Computed values

When SrCaAuSb [F4̄3m] (ε_[100] = -0.75%, uniaxial) is calculated with PET-OMAD-S (machine-learned potential) (remark: without LO-TO splitting), the top optical phonon is 157 cm-1.
We ran r2SCAN on BaTe3 [Cmcm] and found that its density is 5.173 g/cm³, its mean distance to the nearest neighbour is 2.957 Å, its lattice constant a is 9.423 Å, its lattice constant b is 11.21 Å, its lattice constant c is 6.322 Å and its mean distance from the Te site to its first shell of neighbours is 2.756 Å.
When 4H-SiC [P6₃mc] (biaxial ε∥ = -1%, (112̄0) plane) is calculated with PET-OMAD-S (machine-learned potential), the energy relative to the unstrained cell is 3.470 meV/atom and the mean in-plane stress, positive in tension is -5.427 GPa.
When Pb₂Ge₃ [R3m] is calculated with PBEsol, the density of states within about 0.2 eV of the Fermi level is 0.176 states/eV per atom, the shear modulus (Hill average) is 20.92 GPa, the Young's modulus (Hill average) is 54.24 GPa, the elastic constant C11 is 74.62 GPa, the elastic constant C12 is 27.11 GPa and the elastic constant C13 is 29.35 GPa.
We ran SevenNet-0 (machine-learned potential) on In3Al2P4Sb [Imm2] (+0.8% uniaxial strain along [100]) (remark: without LO-TO splitting) and found that its top optical phonon is 370 cm-1.
When ScIr3C [Pm-3m] is calculated with r2SCAN, the energy of formation is -0.3 eV/atom.
When Y4SbS3 [Cmmm] is calculated with LDA, the volume is 22 Å³/atom.
We ran MGGAC on NaLaTe₂ [P3̄m1] and found that its mean electron mass is 0.84 m_e.
We ran rVV10 on YHBrI [R3m] and found that its energy of formation is -1.6 eV/atom.
When ordered Ba₃Sn₀.₅Ge₁.₅Pb [C2] is calculated with PET-OMat-S (machine-learned potential), the transverse speed of sound in a polycrystal is 1.596 km/s and the elastic Debye temperature is 156.8 K.
We ran PBEsol on Zr2InN [R-3m] and found that its volume is 17 Å³/atom.
We ran SevenNet-0 (machine-learned potential) on Sr₂CuO₃ [Immm] and found that its lowest optical phonon at the zone centre (negative if imaginary) is 110.7 cm⁻¹.
When TiMo₃N₄ [P6̄m2] is calculated with r2SCAN, the volume is 10 Å³/atom.
When Ag₄Al [C2/m] is calculated with PET-MAD-S 1.6 (machine-learned potential), the lowest optical phonon at the zone centre (negative if imaginary) is 70.98 cm⁻¹.
We ran vdW-DF2 on ZrSe₂I₂ [C2/m] (biaxial ε∥ = +2%, (001) plane) and found that its volume is 37 Å³/atom.
We ran HISS on CdGaAsS [R3m] and found that its mean electron mass is 0.10 m_e.
When ordered Cd₀.₅Hg₀.₅S₀.₅Te₀.₅ [Cm] (under +2.4% shear between [010] and [001]) is calculated with r2SCAN, the mean distance to the nearest neighbour is 2.618 Å, the shortest distance from S to its first shell of neighbours is 2.530 Å and the longest distance from S to its first shell of neighbours is 2.646 Å.
We ran HSE06 on ordered Sn₀.₅Ge₀.₅Se₂ [C2] (ε_[100] = -1%, uniaxial) and found that its calculated smallest direct gap is 2.451 eV, its energy relative to the unstrained cell is 0.131 meV/atom and its uniaxial stress, positive in tension is -0.134 GPa.
We ran PBEsol+D3(BJ) on Na₂AgCl₃ [Immm] (biaxial ε∥ = -2%, (001) plane) (remark: without LO-TO splitting) and found that its top optical phonon is 271 cm-1.
When BaSiP₂O₈ [C2/m] (ε_[010] = -3%, uniaxial) is calculated with AK13, the calculated smallest direct gap is 7.720 eV.
When low-pressure Mg₃BN₃ (biaxial ε∥ = -2%, (0001) plane) is calculated with HSE06, the volume is 12 Å³/atom. In the lab, unstrained Mg3BN3 (P63/mmc) shows a volume of 12.46 Å³/atom (diffraction).
When ordered PbS₀.₅Se₀.₅ [C2/m] is calculated with r2SCAN (remark: doubtful), the mean electron mass is 0.16 m_e.
We ran TASK on VInPF₆ [P3] and found that its net moment is 0.3 μB/atom.
When Ba₂ZnO₃ [C2/c] is calculated with r2SCAN, the lowest optical phonon at the zone centre (negative if imaginary) is 54.21 cm⁻¹, the mean electronic relative permittivity is 4.017 and the long-wavelength refractive index (mean over directions) is 2.004.
When ordered LaCo₂BSi₀.₅Ge₀.₅ [Amm2] is calculated with PET-OMat-S (machine-learned potential), the energy of formation is -0.5 eV/atom.
We ran PBEsol on Hf₂NbIn [P4/mmm] and found that its density of states within about 0.2 eV of the Fermi level is 0.921 states/eV per atom, its shear modulus (Hill average) is 48.41 GPa, its Young's modulus (Hill average) is 127.8 GPa, its elastic constant C11 is 160.9 GPa, its elastic constant C12 is 113.7 GPa and its elastic constant C13 is 96.73 GPa.
When Ag₂HgSnS₄ [I4̄2m] is calculated with HISS, the calculated smallest direct gap is 1.544 eV and the hole mass (harmonic mean over directions) is 0.384 m_e. In experiments on Ag2HgSnS4 (wurtzite-stannite, Pmn21), the band gap is 1.32 eV.
When Cs2SrCdBr6 [Fm-3m] is calculated with PBEsol, the mean electron mass is 0.30 m_e.
When HfV₂C₂ [R3̄m] is calculated with PET-OMAD-S (machine-learned potential), the volume is 11 Å³/atom.
When InGa3P2Sb2 [Pm] is calculated with vdW-DF3-opt2, the density of states within about 0.2 eV of the Fermi level is 0.044 states/eV per atom.
We ran PBEsol on MgCdZnS3 [Cm] and found that its volume is 22 Å³/atom.
We ran HSE06 on ordered In₀.₇₅Al₀.₂₅Sb₀.₇₅As₀.₂₅ [Cm] and found that its calculated smallest direct gap is 0.674 eV.